Computed values

TiCuAu in P6/mmm, periodic 2/2 multilayer
functional: PET-OMat-S (machine-learned potential)
E<sub>form</sub>: -0.18 eV per atom

Cu<sub>5</sub>Au<sub>5</sub>Sn<sub>2</sub> in P2<sub>1</sub>, periodic 2/2 multilayer
functional: PBEsol
mean atomic volume: 15.6 Å³ per atom

Rh2AlGa in R-3m, 4 + 4 superlattice
functional: r2SCAN
E<sub>form</sub>: -0.95 eV per atom

Cd<sub>4</sub>Ag in I4/m
functional: MS-PBEl
theoretical E<sub>g</sub>: 0.00 eV

Ti2Tc2NiPdAl2 in P-4m2, 2 + 2 superlattice
functional: PBEsol
E<sub>form</sub>: -0.60 eV per atom

lanthanum iron oxide in Pm-3m
functional: PBEsol
E<sub>form</sub>: -2.50 eV per atom
measured: LaFeO3 (Pnma): formation enthalpy -2.848 eV/atom (298 K)

HfZrCSi in Pm
functional: PBEsol
density of states within about 0.4 eV of the Fermi energy: 0.333 states/eV per atom

CoPdPt6Si4 in Pm
functional: optB88-vdW
remark: doubtful: it includes the strain energy of another functional's geometry
E<sub>form</sub>: -0.50 eV per atom

Ni<sub>2</sub>BC in Amm2, periodic 1/1 multilayer
functional: r2SCAN
mean atomic volume: 8.0 Å³ per atom

ZrVPt4Ga2 in P-6m2, 1 + 1 superlattice
functional: PBEsol
S-wave velocity of the polycrystalline material: 1.980 km/s
Debye temperature from elastic constants: 263.6 K

tetragonal CrFePt6 in P4/mmm, superlattice period 1 + 1
functional: LDA
magnetic moment: 0.83 μB per atom

Ni<sub>3</sub>Sn in Pmmn
functional: r2SCAN
E<sub>form</sub>: -0.14 eV per atom
measured: Ni3Sn (MgCd3 type, P63/mmc): formation enthalpy -24.6 kcal/mol (298 K)

Nb<sub>4</sub>Mn<sub>3</sub>Fe in Pmmm
functional: PET-OMat-S (machine-learned potential)
mean atomic volume: 14.5 Å³ per atom

FeMoCoPt in P4/nmm, periodic 1/1 multilayer
functional: WC
density of states within about 0.4 eV of the Fermi energy: 0.924 states/eV per atom
DOS spin polarization near E<sub>F</sub>: -16.62 %
maximum local spin moment: 2.702 μB

TaTiMn4B2 in Amm2, 1 + 1 superlattice
functional: PBEsol
mean atomic volume: 10.5 Å³ per atom

PNBrCl in Cm, periodic 1/1 multilayer
functional: GW (G0W0 from HSE06)
theoretical E<sub>g</sub>: 7.12 eV

HfBi<sub>2</sub> in P4/nmm
functional: PBEsol
elastic stiffness constant C<sub>33</sub>: 155.6 GPa
elastic stiffness constant C<sub>44</sub>: 28.06 GPa
Poisson's ratio (Voigt–Reuss–Hill average): 0.316
polycrystalline longitudinal sound velocity: 3.176 km/s
S-wave velocity of the polycrystalline material: 1.648 km/s
Debye temperature from elastic constants: 184.6 K

TaVIr<sub>2</sub> in P4/mmm, periodic 1/1 multilayer
functional: r2SCAN
mean atomic volume: 14.8 Å³ per atom

SrCaTi<sub>2</sub>O<sub>6</sub> in P4/mmm, periodic 1/1 multilayer
functional: vdW-DF-cx
mean atomic volume: 11.7 Å³ per atom

platinum(IV) selenide in Pa-3
functional: TASK
density of states within about 0.4 eV of the Fermi energy: 0.581 states/eV per atom

BaMg<sub>2</sub>CuIn in I4mm
functional: MACE-MPA-0 (machine-learned potential)
VRH shear modulus G: 14.82 GPa
isotropic Young's modulus in the Voigt–Reuss–Hill (VRH) scheme: 38.57 GPa
elastic stiffness constant C<sub>11</sub>: 48.27 GPa
elastic stiffness constant C<sub>12</sub>: 20.59 GPa
elastic stiffness constant C<sub>13</sub>: 28.30 GPa
elastic stiffness constant C<sub>33</sub>: 40.34 GPa

Sc<sub>2</sub>TeSe in R3m
functional: PBEsol
density of states within about 0.4 eV of the Fermi energy: 0.429 states/eV per atom

ZrTiS<sub>2</sub> in Pmma, periodic 1/1 multilayer
functional: PBEsol
theoretical E<sub>g</sub>: 0.00 eV

FePdNi<sub>4</sub> in P-3m1, periodic 1/1 multilayer
functional: MGGAC
theoretical E<sub>g</sub>: 0.00 eV

Mg<sub>2</sub>Cd<sub>2</sub>CoCu<sub>3</sub> in P4mm, periodic 1/1 multilayer
functional: PBEsol
mean atomic volume: 14.9 Å³ per atom

Nb<sub>3</sub>Si in Pmmn
functional: PET-MAD-S 1.6 (machine-learned potential)
E<sub>form</sub>: -0.22 eV per atom

Sn<sub>4</sub>S<sub>4</sub>Se<sub>3</sub>Te in P3m1
functional: rev-vdW-DF2
density of states within about 0.4 eV of the Fermi energy: 0.213 states/eV per atom

MgCdAt<sub>4</sub> in I-4, periodic 3/3 multilayer
functional: HSE06
theoretical E<sub>g</sub>: 2.90 eV

V<sub>2</sub>Co<sub>3</sub>Rh<sub>3</sub> in R-3m, periodic 1/1 multilayer
functional: vdW-DF3-opt2
mean atomic volume: 12.2 Å³ per atom

LiTlCl<sub>4</sub> in C2/m
functional: HSE06+D3(BJ)
E<sub>form</sub>: -1.23 eV per atom

SrH<sub>2</sub>S<sub>2</sub>, 2D slab, double layer, interlayer rotation 180°, H–H eclipsed across the interface
functional: r²SCAN+rVV10
electron affinity (EA): 1.36 eV

Pd<sub>2</sub>AlGa in P4/mmm, periodic 2/2 multilayer
functional: PBEsol
Debye temperature from elastic constants: 288.8 K